crystal; space group; case; expt.; functional; remark; result
FePd6Co; P4/mmm, No. 123; -; -; PET-OMat-S (machine-learned potential); -; bulk modulus B 144 GPa
BaSrCo2Rh4In8; P2/m; -; -; PET-OMat-S (machine-learned potential); -; formation enthalpy -0.24 eV/atom
Mg2GeSiN4; I-42m, No. 121; -; -; r²SCAN; -; atomic volume 11.0 Å^3/atom
H3Se2; P1, No. 1; -; -; rev-vdW-DF2; -; atomic volume 16.8 Å^3/atom
Pb2Sn2MgS5; R3m; -; -; PET-OMat-S (machine-learned potential); -; atomic volume 24.3 Å^3/atom
P; P42/mnm; -; P (Cmce): volume 19.03 Å³/atom (293 K, diffraction); MACE-MPA-0+D3(BJ) (machine-learned potential); doubtful: it relaxed to a cell whose proportions differ from the given one's by over 8%; atomic volume 16.2 Å^3/atom
CH3F; P2_1/c, No. 14; at 2 GPa; -; rVV10; doubtful: the cells may differ in a second way, such as a distortion that only some of them made, so their differences needn't come from the stated change; atomic volume 7.6 Å^3/atom
Pt3Al4; R-3m; -; -; HSE; -; density of states within about 0.2 eV of the Fermi energy 0.272 states/eV per atom
SrTiSb2; R-3m, No. 166; -; -; r²SCAN; -; "density of states within about 0.2 eV of the Fermi energy 0.310 states/eV per atom; mean magnitude of the group velocity on the Fermi surface 4.304 10⁵ m/s"
TiTaCo3Ir; R3m; -; -; GGA-PBEsol; -; "density of states within about 0.2 eV of the Fermi energy 1.464 states/eV per atom; spin polarization near E_F -2.03 %; largest atomic spin magnetic moment 0.351 μB"
CrTi2HfN4; Cmmm; +1% uniaxial strain along [010]; -; HSE; -; largest atomic spin magnetic moment 2.562 μB
sulphur; Pm-3m, No. 221; at 1.5 GPa; -; HSE; doubtful; mean magnitude of the group velocity on the Fermi surface 18.05 10⁵ m/s